First-principles data

| formula | symmetry | system | theory | result | lab value |
|---|---|---|---|---|---|
| IrMgIn3 | Pm-3m, cubic | cell parameters taken from CoMgIn3 | OFR2 | computed band gap 0.00 eV | - |
| Cr2Ni3 | I4/mmm, tetragonal | - | SevenNet-l3i5 (machine-learned potential) | arithmetic mean of the Voigt and Reuss shear moduli 82.16 GPa; Hill Young's modulus EH 220.9 GPa; second-order elastic constant C11 358.4 GPa; second-order elastic constant C12 130.8 GPa; second-order elastic constant C13 198.4 GPa; second-order elastic constant C33 366.9 GPa | - |
| InGa3Al2N6 | C222, orthorhombic | - | r2SCAN | longitudinal wave speed cL in a polycrystal 7.758 km s⁻¹; polycrystalline transverse sound velocity 4.356 km s⁻¹; elastic Debye temperature θD 635.6 K | - |
| Ta6W | C2/m, monoclinic | (010) biaxial strain, ε = +3% | r2SCAN | a-axis length 10.73 angstrom; b lattice parameter 3.159 angstrom; cell length c 7.605 angstrom; density ρ 16.53 g/cc; average nearest-neighbor distance 2.820 angstrom; shortest W–neighbor distance in the first coordination shell 2.795 angstrom | - |
| ReF6 | R-3, rhombohedral | at 2 GPa | r²SCAN+D3(BJ) | volume strain εV -10.30 % | - |
| CoNi2Pb | P4/mmm, tetragonal | - | PBEsol | electronic density of states near the Fermi level (within about 0.2 eV) 1.046 states/eV per atom; average band velocity magnitude at EF 1.656 10⁵ m/s; spin polarization near the Fermi level -76.66 %; largest local spin magnetic moment μ_spin 0.878 μB | - |
| Ge6HfSe8 | R-3, rhombohedral | - | B3LYP | computed band gap 2.10 eV | - |
| ThCu2Sb2 | P-3m1, trigonal | +2.25% biaxial strain in (0001), no Poisson relaxation | r2SCAN | electronic density of states near the Fermi level (within about 0.2 eV) 0.070 states/eV per atom; E_strain 14.54 meV per atom; average in-plane stress (σxx + σyy)/2 (tensile > 0) 4.333 GPa | - |
| delta-TiH2 | - | uniaxial strain ε = -1% along [110] | LDA | electronic density of states near the Fermi level (within about 0.2 eV) 0.449 states/eV per atom; average band velocity magnitude at EF 2.119 10⁵ m/s; E_strain -1.401 meV per atom; uniaxial stress (tension positive) 0.411 GPa | - |
| Sn3GeO8 | C222, orthorhombic | - | mBJ | average electron effective mass 0.31 mₑ | - |
| S | C2/m | at 6 GPa | HSE06+D3(BJ) | computed band gap 0.00 eV | S (orthorhombic, Fddd) at ambient pressure: band gap = 2.6 eV |
| VTa5C6 | C2/m, monoclinic | - | PET-MAD-S 1.6 (machine-learned potential) | minimum optical phonon frequency ω_min at the Γ point (imaginary modes negative) 39.13 cm-1 | - |
| Li2RhGa | F-43m, cubic | (001) biaxial strain, ε = -2.4% | MACE-MPA-0 (machine-learned potential) | minimum optical phonon frequency ω_min at the Γ point (imaginary modes negative) 171.2 cm-1 | - |
| α′-Ag3In | Pm-3m | +2.4% uniaxial strain along [110] | HSE06 | computed band gap 0.00 eV | - |
| zincblende SiGe | - | under uniaxial strain of +2% in the [001] direction, other dimensions fixed | PBEsol | computed direct band gap 1.388 eV | - |
| Re2S2TeSe | Imm2 | - | LDA | computed band gap 0.00 eV | - |
| rocksalt CdS | - | - | r2SCAN | density ρ 5.896 g/cc; average nearest-neighbor distance 2.730 angstrom; a-axis length 5.460 angstrom; average Cd-site bond length (6 nearest neighbors) 2.730 angstrom | a = 5.464 Å (powder); CdS (P63mc): density = 4.82 g/cm³ (300 K) |
| SiC | P3m1 | -2% biaxial strain in the (11-20) plane | revTPSS | mh* (harmonic average over directions) 0.566 mₑ | unstrained SiC (4H, P63mc): hole mass = 1 m_e (300 K) |
| NaCrSe2 | R-3m, rhombohedral | - | r2SCAN | magnetization M 0.75 Bohr magnetons per atom | saturation moment per atom = 0.75 μB (single crystal, in a saturating field, 2 K, SQUID magnetometry) |
| InAl3Te4 | P6_3mc, hexagonal | - | HSE06+D3(BJ) | computed direct band gap 1.986 eV; median energy of optical excitations 4.764 eV | - |
| SiO2 | P6_322, hexagonal | uniaxial strain ε = -2.4% along [11-20] | LDA | computed band gap 5.42 eV | unstrained SiO2 (quartz, P3121): band gap = 9.3 eV (single crystal, 298 K, indirect) |
| TiMoS2Se2 | P3m1, trigonal | - | PBEsol+DMFT | max. long-lived d moment (PM state) 0.050 μB; max. d-shell μ_inst 1.754 μB; quasiparticle mass enhancement 1/Z 1.097 | - |
| LuGaH4F2 | I4/mmm, tetragonal | - | B3PW91 | computed direct band gap 4.877 eV | - |
| CsHgGaF6 | P312, trigonal | under +4.5% shear between [11-20] and [1-100] | SCAN0 | computed band gap 6.21 eV | - |